UGe3 (Pm-3m): calculated and measured properties

### Band gap
| source | value | notes |
|---|---|---|
| PBEsol | 0.00 eV | calculated |
| LDA | 0.00 eV | calculated |
| AM05+SOC | 0.00 eV | calculated |
| r2SCAN | 0.00 eV | calculated |
| r2SCAN-L | 0.00 eV | calculated |
| LDA+SOC | 0.00 eV | calculated |
| r2SCAN+SOC | 0.00 eV | calculated |
| LDA (VWN) | 0.00 eV | calculated |
| HISS | 0.00 eV | calculated |
| rVV10 | 0.00 eV | calculated |
| HSE06 | 0.00 eV | calculated |
| WC | 0.00 eV | calculated |
| mBEEF | 0.00 eV | calculated |
| PBEsol+SOC | 0.00 eV | calculated |
| lab | 0 eV | a metal, no gap |

### Volume
| source | value | notes |
|---|---|---|
| PBEsol+SOC | 17.87 Å³/atom | calculated |
| HSE06 | 17.98 Å³/atom | calculated |
| MACE-MPA-0 (machine-learned potential) | 19.03 Å³/atom | calculated |
| CHGNet 0.3.0 (machine-learned potential) | 18.76 Å³/atom | calculated |
| PBEsol | 17.77 Å³/atom | calculated |
| r2SCAN | 18.28 Å³/atom | calculated |
| rVV10 | 19.26 Å³/atom | calculated |
| r2SCAN+SOC | 18.35 Å³/atom | calculated |
| PET-MAD-S 1.6 (machine-learned potential) | 18.16 Å³/atom | calculated |
| TM | 17.58 Å³/atom | calculated |
| HISS | 17.78 Å³/atom | calculated |
| r2SCAN-L | 18.66 Å³/atom | calculated |
| lab | 18.60 Å³/atom | diffraction |

### Lattice constant a
| source | value | notes |
|---|---|---|
| PBEsol | 4.142 Å | calculated |
| r2SCAN | 4.182 Å | calculated |
| lab | 4.198 Å | Cu3Au type |
| lab | 4.206 Å | Cu3Au type (L1_2), X-ray diffraction |
| lab | 4.205 Å | ordered Cu3Au type |

### Density
| source | value | notes |
|---|---|---|
| PBEsol | 10.65 g/cm³ | calculated |
| r2SCAN | 10.35 g/cm³ | calculated |
| lab | 10.245 g/cm³ | Cu3Au type, X-ray |